Task: estimate the HSE06 result for Mg3ZnO4 (space group C2/m).
Answer: calculated direct band gap 5.565 eV

Q: What does GW (G0W0@PBE) give for h-BN (+3% axial strain along [0001] at fixed cross-section)?
A: The calculated direct band gap is 5.356 eV.
In experiments on BN (hexagonal (layered), P63/mmc), the smallest direct gap is 6.42 eV (film, 300 K, photocurrent excitation spectroscopy).

Task: estimate the PBE result for GaLuO3 (space group No. 194) (+1% biaxial strain in (0001), no Poisson relaxation).
Answer: calculated direct band gap 2.280 eV

Task: estimate the HSE06@PBE result for Zn3Hg2CdTe6 (space group No. 8).
Answer: calculated direct band gap 1.121 eV

Task: estimate the HSE06@PBE result for Al3Ga2InN6 (space group No. 8) (-2.4% (010) biaxial strain).
Answer: calculated direct band gap 3.490 eV

Q: What does PBEsol give for Mg5S4Se (space group No. 119)?
A: The calculated direct band gap is 2.931 eV.

Task: estimate the LDA result for Ga4B3P7 (space group Cm) (+3% uniaxial strain along [001]).
Answer: calculated direct band gap 0.589 eV

Q: What does HSE06 give for CdZnSe2 (space group No. 156) (+1.2% (0001) biaxial strain)?
A: The calculated direct band gap is 1.679 eV.
In the lab, unstrained CdZnSe2 (alloy, F-43m) shows a band gap of 2.1 eV (experimental value quoted from Adachi's 2009 compilation).

Q: What does HSE06 give for Cd2SSe (space group No. 156) (+1.5% axial strain along [0001] at fixed cross-section)?
A: The calculated direct band gap is 1.728 eV.

Q: What does r²SCAN+D3(BJ) give for GaAlSeS (space group P3m1) (+2.4% biaxial strain in the (0001) plane, other dimensions held)?
A: The calculated direct band gap is 1.631 eV.

Task: estimate the LDA result for Pb2SbBr (space group No. 156).
Answer: calculated direct band gap 0.635 eV

Task: estimate the PBEsol+D3 result for cubic AlLaO3 (under 3 GPa).
Answer: calculated direct band gap 3.547 eV
Measurements on AlLaO3 (R-3c) at ambient pressure find a band gap of 5.6 eV (single crystal, optical measurement).

Task: estimate the PBE result for AuRb (space group No. 221) (-3% (001) biaxial strain).
Answer: calculated direct band gap 1.619 eV

Q: What does GW (G0W0@PBE) give for tetragonal TiPbO3 (space group No. 99)?
A: The calculated direct band gap is 3.902 eV.

Q: What does HSEsol give for SnHfO4 (space group No. 115)?
A: The calculated direct band gap is 3.234 eV.

Q: What does HSE06@PBE give for Ru2GeSi (space group No. 4) (-0.75% uniaxial deformation along [010]) (remark: doubtful: the k-points may have missed a band edge, or a crossing of bands)?
A: The calculated direct band gap is 0.334 eV.
Experiment gives unstrained RuSi0.5Ge0.5 (alloy, P213) a band gap of 0.2 eV (electrical transport).

Q: What does HSE06@PBE give for Sn4S5Se3 (space group No. 156) (+0.8% (0001) biaxial strain)?
A: The calculated direct band gap is 1.614 eV.
When unstrained SnS1.25Se0.75 (alloy, P-3m1) is measured, the optical gap is 1.71 eV (300 K, piezoreflectance).

Q: What does PBE+D3(BJ) give for CdSnO2 (space group No. 11) (remark: doubtful)?
A: The calculated direct band gap is 1.026 eV.

Q: What does PBE give for AlCdS2Cl (space group No. 10)?
A: The calculated direct band gap is 1.559 eV.

Q: What does PBE give for wurtzite MgSe (space group P63mc)?
A: The calculated direct band gap is 2.550 eV.
In the lab, MgSe (zinc blende, F-43m) shows a band gap of 4.05 eV (300 K).

Q: What does PBEsol give for rutile TiO2 (space group P42/mnm) (at 10 GPa)?
A: The calculated direct band gap is 1.781 eV.
Experimentally, TiO2 (rutile, P42/mnm) at ambient pressure has a smallest direct gap of 3.2 eV.

Task: estimate the HSE06@PBE result for wurtzite GaP (+1% axial strain along [11-20] at fixed cross-section).
Answer: calculated direct band gap 2.045 eV
Measurements on GaP (wurtzite, P63mc) find a band gap of 2.13 eV (nanostructure, 4 K).

Task: estimate the HSE06 result for CuAgCl2 (space group No. 156) (+3.6% (0001) biaxial strain).
Answer: calculated direct band gap 2.117 eV

Q: What does HSE06@PBE give for a free-standing 2D crystal of ZnO?
A: The calculated direct band gap is 4.970 eV.